Calculated properties

[DFT (r2SCAN)] CdCu2GeSe2Te2 (Fmm2, #42) (remark: doubtful: the gap is so narrow that the bands may be crossed or inverted): theoretical E_g^dir = 0.015 eV
[DD-RSH-CAM] WNbNaO6 (P-421m, #113), under biaxial strain of +1% in the (001) plane: theoretical E_g^dir = 4.968 eV
[DD-RSH-CAM] BaHfPb2O6 (F-43m): theoretical E_g^dir = 4.923 eV, median optical excitation energy = 9.429 eV
[hybrid DFT (HSE06)] Ta2AgNaN4 (P1, #1), at a pressure of 8 GPa: theoretical E_g^dir = 2.790 eV
[optB88-vdW] Zn4SeTe2S (Cm, #8), uniaxial strain ε = +1.6% along [001]: theoretical E_g^dir = 0.904 eV
[HSE06+D3] C14H14N4O4 (P-1, #2), under biaxial strain of +4.5% in the (100) plane: theoretical E_g^dir = 3.273 eV
[PBEsol+D3(BJ)] AgC6F5 (Cmcm, #63), +3.38% shear deformation between [001] and [100]: theoretical E_g^dir = 3.355 eV
[mBEEF] Bi2ScS4Cl (C2/m), at 1.5 GPa: theoretical E_g^dir = 2.507 eV
[DFT (PBEsol)] rhombohedral FeBiO3, under biaxial strain of +1% in the (11-20) plane: theoretical E_g^dir = 0.897 eV
[M11] B1 MgTe, uniaxial strain ε = +1% along [001]: theoretical E_g^dir = 7.720 eV, median optical excitation energy = 10.35 eV [experiment: unstrained MgTe (zincblende, F-43m): band gap 3.4 eV (direct, low temperature)]
[DFT (r2SCAN)] Hg3PbS3Te (R3m, #160) (remark: doubtful: the gap is so narrow that the bands may be crossed or inverted): theoretical E_g^dir = 0.182 eV
[r2SCAN+D3(BJ)] C2H7NS (Cc, #9), at a pressure of 1.5 GPa: theoretical E_g^dir = 4.225 eV
[hybrid DFT (HSE06)] 2H-GaSb: theoretical E_g^dir = 0.569 eV [experiment: GaSb (P63mc): band gap 0.84 eV (nanostructure, monochromated valence EELS onset)]
[hybrid DFT (HSE06)] YInK2I6 (R3, #146): theoretical E_g^dir = 3.560 eV, hole effective mass (harmonic mean over directions) = 1.172 m₀
[hybrid DFT (HSE06)] GeH4 (C2/c, #15): theoretical E_g^dir = 2.328 eV, median optical excitation energy = 6.366 eV
[r2SCAN+D3(BJ)] C5H5N3O (P-1, #2), at a pressure of 6 GPa: theoretical E_g^dir = 2.295 eV
[r2SCAN+D3(BJ)] face-centered cubic Rn: theoretical E_g^dir = 5.513 eV
[HSE06+D3] C14H12Br4 (P-1, #2), at a pressure of 1.5 GPa: theoretical E_g^dir = 3.483 eV, hole effective mass (harmonic mean over directions) = 1.365 m₀
[hybrid DFT (HSE06)] Ga5P4Sb (R3m): theoretical E_g^dir = 0.632 eV
[hybrid DFT (HSE06)] BiNa6K6Sb3 (Cm, #8): theoretical E_g^dir = 0.722 eV
[hybrid DFT (HSE06)] Ga4Cu2AsPSe4 (C222, #21), fixed Cu2Al4AsPSe4 cell: theoretical E_g^dir = 1.124 eV
[hybrid DFT (HSE06)] CdTl2GeO4 (I-4, #82) (remark: doubtful: it relaxed to a cell whose proportions differ from the given one's by over 8%): theoretical E_g^dir = 3.171 eV
[PBEsol0] BiN2F5 (Immm), +3% biaxial strain in the (100) plane, other dimensions held: theoretical E_g^dir = 5.371 eV
[hybrid DFT (HSE06)] HgPb2S2Cl2 (C2/m, #12), +3% biaxial (001) strain at constant perpendicular cell length: theoretical E_g^dir = 3.163 eV, strain energy per atom = 8.223 meV/atom, mean in-plane stress σ_∥ (positive = tensile) = 1.334 GPa